DFT results

HSE06 hybrid DFT predicts that orthorhombic Pt4La3Ge2Si2 (Immm) has a density of states N(E) averaged over approximately E_F ± 0.4 eV of 0.511 states/eV per atom.
DFT (PBEsol) gives trigonal Al2NiPd3Zr2 (P3m1) (remark: without LO-TO splitting) an ω_max(Γ) of 332 cm^-1.
HSE06 hybrid DFT predicts that tetragonal Ag2NaCl3 (001) (I4/mmm) (16.4 Å film) has a CBM depth below vacuum of 3.70 eV.
DFT (PBEsol) predicts that monoclinic Pt5Te (C2/m) has a density of states N(E) averaged over approximately E_F ± 0.4 eV of 0.877 states/eV per atom, an isotropic shear modulus μ (Hill approximation) of 37.90 GPa, a polycrystalline Young's modulus (Hill) of 107.7 GPa, a frequency of the highest optical mode at Γ in the computed cell of 161.6 cm^-1, a Poisson's ratio (Hill) of 0.421 and a longitudinal wave velocity of the polycrystalline aggregate of 3.842 km s⁻¹.
DFT-LDA gives a (110) film of BaCd (about 9 Å thick, with Ca for the outermost Ba) a work function of 3.28 eV.
DFT (PBEsol) gives the (010) surface of Au2Ag12In5 (C2/m) (7.7 Å film) a mean nearest-neighbor separation of 2.773 angstrom, a geometric slab thickness excluding atomic radii of 6.696 angstrom and a smallest interatomic separation of 2.739 angstrom.
DFT-LDA gives tetragonal GaZnTiHf (100) (I-4m2) (6.2 Å film) (remark: doubtful: it includes the strain energy of another functional's geometry) an E_surf of 1.98 J/m2.
r2SCAN meta-GGA gives Ru on the Ga site (Ru_Ga) in delafossite GaAgO2 (R-3m) (1 in 7) a lattice parameter along the a axis of 3.013 angstrom, a lattice parameter c of 18.60 angstrom, a mean dopant–neighbour distance over the 6 closest atoms of 2.056 angstrom and a per-atom volume change ΔV/V_0 of 1.326 %.
r2SCAN+SOC predicts that tetragonal AlInZr2 (P4/mmm) has a density of states N(E) averaged over approximately E_F ± 0.4 eV of 0.625 states/eV per atom.
WC predicts that B12SbP (R3m) (remark: doubtful: it includes the strain energy of another functional's geometry) has a ΔH_mix relative to B6Sb (R-3m) and B6P (R-3m) of 22.98 meV per atom.
r2SCAN meta-GGA predicts that a neutral interstitial H atom (H_i) in trigonal GeSi3C3Sn (P3m1) (48-atom cell) (remark: doubtful: the cells may differ in a second way, such as a distortion that only some of them made, so their differences needn't come from the stated change) has a largest host-atom relaxation distance of 1.813 angstrom.
DFT-LDA gives tetragonal Ti2SiAsTe2 (P-4m2) (remark: without LO-TO splitting) an ω_max(Γ) of 353 cm^-1.
r2SCAN+SOC gives the (110) surface of HfPt2Au (P4/mmm) (7.3 Å film) a density of states N(E) averaged over approximately E_F ± 0.2 eV of 0.406 states/eV per atom.
As measured, Bi2OS2 (P4/nmm) has an optical gap of 0.99 eV (from a Tauc plot that assumes a direct transition, at an unstated temperature, by diffuse reflectance, on a powder). HSE06 hybrid DFT gives Sb on the Bi site (Sb_Bi) (3-fold site) in orthorhombic Bi2OS2 (Cmc2_1) (1 in 12) a calculated largest energy gap near the Fermi level of 2.016 eV and a calculated gap between the highest occupied and lowest unoccupied levels of 2.016 eV.
DFT (PBEsol) predicts that rhombohedral Sn4Pt2Mn (0001) (R-3m) (9.1 Å film) has a density of states N(E) averaged over approximately E_F ± 0.2 eV of 0.451 states/eV per atom, a spin polarisation in the vicinity of the Fermi level of 20.90 % and a largest single-site spin moment (m_max) of 3.443 Bohr magnetons.
DFT (PBEsol) predicts that monoclinic RuTi3Zr2N6 (010) (C2/m) (4.6 Å film) has an E_surf of 2.73 J/m2.
r2SCAN+D3(BJ)-ATM predicts that a neutral Au vacancy (V_Au) in monoclinic AuPd (C2/m) (36-atom cell) has a density of states N(E) averaged over approximately E_F ± 0.4 eV of 0.932 states/eV per atom.
HSE06 hybrid DFT predicts that Sc2VAsO8 (I-4m2) has a calculated band gap of 4.88 eV.
HSEsol predicts that orthorhombic Ag5Cu3Ti (Imm2) has a calculated band gap of 0.00 eV.
DFT (PBEsol) predicts that W on the Si site (W_Si) in CsCl-type RuSi (Pm-3m) (1 in 16) has a density of states N(E) averaged over approximately E_F ± 0.4 eV of 0.408 states/eV per atom.
GW (G0W0@r2SCAN) predicts that S on the Br site (S_Br) (next to 2 In and 4 K) in tetragonal InK4Br5 (I4/m) (1 in 20) has a calculated largest energy gap near the Fermi level of 2.288 eV and a calculated gap between the highest occupied and lowest unoccupied levels of 1.758 eV.
PET-OMAD-S (machine-learned potential) gives monoclinic Nb3Hf2C2N3 (100) (C2/m) (18.4 Å film) an E_surf of 3.81 J/m2.
DFT (PBEsol) gives orthorhombic GaAlSrS4 (I222) a heat of formation of -1.32 eV atom⁻¹.
r2SCAN meta-GGA gives a neutral Na vacancy (V_Na) (8-fold site) in monoclinic AlNa3F6 (P2_1/c) (40-atom cell) a net spin magnetisation per cell of 1 Bohr magnetons and a largest single-site spin moment (m_max) of 0.110 Bohr magnetons.